First-principles data

With HISS, we obtain for a (11-20) slab of OsTlO3 [R-3, no. 148] (t_film = 10.9 Å) an ionization potential (IP) of 4.72 eV.
Calculations on a sheet of ScSbSe3 with DFT (r2SCAN) yield an ionization potential (IP) of 5.58 eV.
With hybrid DFT (HSE06), we obtain for a (010) slab of Sr2CaAu [Pnma, no. 62] (t_film = 20.6 Å) a WF of 2.58 eV.
Calculations on Li2ZrO3 [Cmmm, no. 65] with DFT (LDA) yield a computed band gap of 3.46 eV. When Li2ZrO3 (C2/c) is measured, the smallest direct gap is 5.5 eV (powder, UV-vis diffuse reflectance).
Calculations on a substitutional Cd impurity at the Au site (Cd(Au)) in CaAuGa6 [P4/mmm, no. 123] (substitution level 1/4) with optPBE-vdW (remark: doubtful: it includes the strain energy of another functional's geometry) yield a substitution energy E_sub of 1.05 eV.
Calculations on Ti3TaNb [C2/m, no. 12] with DFT (r2SCAN) yield an average DOS within approximately ±0.2 eV of the Fermi level of 1.279 states/eV per atom.
With DFT (PBEsol), we obtain for marcasite FeS2 [Pnnm] a mean atomic volume of 13.0 Å^3/atom. When it is measured, the volume is 13.61 Å³/atom (diffraction).
With DFT (PBEsol), we obtain for a neutral vacancy on the F sublattice (V(F)) in CsFeGaF6 [P312, no. 149] (27-atom simulation cell, with respect to the elemental phases) a formation enthalpy of 4.41 eV.
With r²SCAN+SOC, we obtain for a neutral vacancy on the Ti sublattice (V(Ti)) (next to 3 C) in Ti3CAsN [P-3m1, no. 164] (48-atom simulation cell, with respect to the elemental phases) (remark: doubtful: it includes the strain energy of another functional's geometry) a formation enthalpy of 5.18 eV.
With DFT (r2SCAN), we obtain for a substitutional Au impurity at the Mo site (Au(Mo)) in MoB [C2/c, no. 15] (substitution level 1/14) a cell parameter a of 3.177 Å, a lattice parameter b of 8.510 Å, a cell parameter along the c axis of 3.082 Å, a ⟨d⟩ from the doped site to its 7 NNs of 2.428 Å and a ΔV_atom/V_atom of 1.142 %.
With DFT (PBEsol), we obtain for Zr2Fe3Ge [P6_3/mmc, no. 194] an average DOS within approximately ±0.4 eV of the Fermi level of 0.676 states/eV per atom, a spin polarization around the Fermi energy of -10.83 % and a max. atomic spin moment ms of 1.613 Bohr magnetons.
With DFT (LDA), we obtain for the (10-10) surface of Ba7Sr4Ca [P-3m1] (5.8 Å film) a computed band gap of 0.00 eV.
With hybrid DFT (HSE06), we obtain for Fe6Ga4Si3Ge5 [Amm2] a computed band gap of 0.00 eV.
Calculations on a sheet of PdPS [Pbcn, no. 60] (2-layer slab) with r²SCAN+D3(BJ) yield an energy of cleavage of 0.56 J m⁻².
With r²SCAN+D3(BJ), we obtain for Ga4Se3S [Cm, no. 8] a formation energy per atom of -0.71 eV atom⁻¹.
With DFT (r2SCAN), we obtain for Mg5IrPd4 [P4/mmm, no. 123] an average DOS within approximately ±0.2 eV of the Fermi level of 0.282 states/eV per atom.
Calculations on N substituting for O (next to 1 Si) in HfTi2SiO8 [P2] (1 in 16) with DFT (PBEsol) yield a net spin magnetic moment per cell of 1 Bohr magnetons and a max. atomic spin moment ms of 0.599 Bohr magnetons.
With DFT (PBEsol), we obtain for UFe2Si2 [I4/mmm] a formation energy per atom of -0.55 eV atom⁻¹.
Calculations on a neutral vacancy on the N sublattice (V(N)) in Ti6CN2O3 [P-1, no. 2] (36-atom supercell) with DFT (r2SCAN) yield a mean radial displacement of the defect's first coordination shell (positive outward) of -0.018 Å and a displacement d_max of the most displaced host atom of 0.102 Å.
With hybrid DFT (HSE06), we obtain for a neutral W antisite on the Sn site (W(Sn)) (site 2 of 2) in WPd12Sn3 [P4/mmm, no. 123] (32-atom supercell) an average DOS within approximately ±0.4 eV of the Fermi level of 0.554 states/eV per atom.
Calculations on Sc4CS3 [Cmmm, no. 65] with hybrid DFT (HSE06) yield a polycrystalline transverse sound velocity of 4.801 km s⁻¹ and a Debye characteristic temperature from elastic data of 622.2 K.
Calculations on FeRu3Al12 [Amm2, no. 38] with DFT (PBEsol) yield a formation energy per atom of -0.42 eV atom⁻¹.
With DFT (r2SCAN), we obtain for a (100) film of TaCoNi2 (thickness ≈ 7 Å) an average DOS within approximately ±0.2 eV of the Fermi level of 1.029 states/eV per atom.
Calculations on Mg8N4H3F [R-3m] with DFT (r2SCAN) (remark: doubtful) yield a direction-averaged hole mass mh (harmonic mean) of 0.991 m_e.
With BEEF-vdW, we obtain for Nb6Mn7 [R-3m, no. 166] a computed band gap of 0.00 eV.
With MACE-MPA-0 (machine-learned potential), we obtain for a neutral vacancy on the Mn sublattice (V(Mn)) in CaMg2MnSe4 [Fmmm, no. 69] (32-atom simulation cell, with respect to the elemental phases) a formation enthalpy of 0.45 eV.
With DFT (PBEsol), we obtain for a substitutional Pd impurity at the Cu site (Pd(Cu)) in UCuSb2 [P4/nmm, no. 129] (substitution level 1/8) a cell parameter a of 4.289 Å, a cell parameter along the c axis of 9.355 Å, a ⟨d⟩ from the doped site to its 4 NNs of 2.716 Å and a ΔV_atom/V_atom of 0.400 %.
Calculations on a (100) slab of KAgInCl6 [C2, no. 5] (t_film = 6.9 Å) with r²SCAN+SOC yield a WF of 6.97 eV.
Calculations on a (100) slab of GaAlNAs [Pmn2_1, no. 31] (t_film = 8.7 Å) with mBEEF yield an ionization potential (IP) of 5.44 eV.
Calculations on a neutral Mo antisite on the Ti site (Mo(Ti)) (site 1 of 2) in Ti2WMoS8 [Pmm2, no. 25] (24-atom supercell) with HSE06+D3(BJ) yield an average DOS within approximately ±0.4 eV of the Fermi level of 0.347 states/eV per atom.
With HSEsol+SOC, we obtain for CdTe [Pmmn] a computed Eg (direct) of 1.233 eV. As measured, CdTe (zincblende, F-43m) has a band gap of 1.56 eV (300 K).
With DFT (r2SCAN), we obtain for CuCrSnSe4 [Imma] an average DOS within approximately ±0.4 eV of the Fermi level of 0.176 states/eV per atom, a spin polarization around the Fermi energy of 13.92 % and a max. atomic spin moment ms of 3.128 Bohr magnetons.